TlPbI3 (Cmcm): theory against experiment

Band gap: calculated: TASK, on the r2SCAN+rVV10 structure 3.40 eV; PBEsol 1.95 eV; DD-RSH-CAM with spin-orbit coupling, on the r2SCAN+rVV10 structure 2.41 eV; r2SCAN 2.52 eV; HSE06 2.77 eV; DD-RSH-CAM with spin-orbit coupling 2.41 eV; PBE 2.16 eV; vdW-DF2 2.04 eV; PBE0 3.49 eV; OFR2 2.24 eV; CAM-B3LYP, on the r2SCAN+rVV10 structure 5.24 eV; BEEF-vdW 2.28 eV; LDA 1.95 eV; PBE0, on the r2SCAN+rVV10 structure 3.39 eV | measured: 2.3 eV
Volume: calculated: MS2 41.15 Å³/atom; PET-OMAD-S (machine-learned potential) 39.6 Å³/atom; PBE0 42.87 Å³/atom; PBE 43.6 Å³/atom; rev-vdW-DF2 41.11 Å³/atom; HSE06 43.01 Å³/atom; PBEsol 39.66 Å³/atom; LDA 37.67 Å³/atom; r2SCAN-L 42.52 Å³/atom; r2SCAN 42.25 Å³/atom; r2SCAN+rVV10 40.62 Å³/atom; BLYP 48.37 Å³/atom; OFR2 40.04 Å³/atom; revPBE 47.3 Å³/atom | measured: 40.81 Å³/atom (diffraction)
Static dielectric constant: calculated: r2SCAN+rVV10 20.6; r2SCAN and r2SCAN+rVV10 20.5 | measured: 35 (CaIrO3 type, single crystal)
Density: calculated: PBEsol 6.638 g/cm³; r2SCAN+rVV10 6.48 g/cm³; HSEsol 6.55 g/cm³; rev-vdW-DF2 6.4 g/cm³; r2SCAN 6.227 g/cm³; PBE 6.033 g/cm³ | measured: 6.39 g/cm³ (single crystal); 6.6 g/cm³ (measured density); 6.44 g/cm³ (X-ray density from unit cell)